formula, symmetry, system, method, remark, maximum zone-center phonon frequency (no LO-TO splitting) [1/cm], observed
Mg2CuZnO4, P4mm, -, MACE-MPA-0 (machine-learned potential), without LO-TO splitting, 506, -
BaMg4, "I4/mmm, tetragonal", -, PBEsol, without LO-TO splitting, 231, -
BiPCr2O6, R3, -, PET-OMat-S (machine-learned potential), not the ground state; without LO-TO splitting, 796, -
AsMn2SbO6, R3m, -, MACE-MPA-0 (machine-learned potential), without LO-TO splitting, 604, -
Zr4SiGe3, Pmm2, -, PET-OMat-S (machine-learned potential), without LO-TO splitting, 324, -
AuPAsBr, "R3m, rhombohedral", -, PET-OMAD-S+D3(BJ) (machine-learned potential), without LO-TO splitting, 393, -
chalcopyrite zinc germanium arsenide, -, under uniaxial strain of -1% in the [001] direction, PBE, without LO-TO splitting, 258, unstrained ZnGeAs2 (I-42d): highest zone-centre phonon = 276 cm⁻¹ (room-temperature micro-Raman)
Cu5Co3, "Im-3m, cubic", -, MACE-MPA-0 (machine-learned potential), without LO-TO splitting, 254, -
Ba2TiSnO6, "Fm-3m, cubic", "biaxial ε∥ = +1.2%, (001) plane", PBEsol, without LO-TO splitting, 734, -
rhombohedral Ba2BiTaO6, -, "biaxial ε∥ = +1.6%, (0001) plane", PBEsol, without LO-TO splitting, 741, -
NbZrO4, "P-4m2, tetragonal", -, MACE-MPA-0 (machine-learned potential), without LO-TO splitting, 566, -
cubic boron nitride, -, under uniaxial strain of -3% in the [111] direction, PBEsol, without LO-TO splitting, 1139, "unstrained BN (zinc blende (cubic), F-43m): highest zone-centre phonon = 1056 cm⁻¹ (Raman scattering)"
beta-lithium aluminide, -, "biaxial ε∥ = -0.75%, (001) plane", SevenNet-l3i5 (machine-learned potential), without LO-TO splitting, 380, -
copper(I) tetrabromoaluminate (CuAlBr4), "C2/m, monoclinic", -, MACE-MPA-0+D3(BJ) (machine-learned potential), without LO-TO splitting, 334, -
RhCu, "Pm-3m, cubic", -, PBEsol, without LO-TO splitting, 247, -
Hf2TiMoSi4, "Pmm2, orthorhombic", -, MACE-MPA-0 (machine-learned potential), without LO-TO splitting, 326, -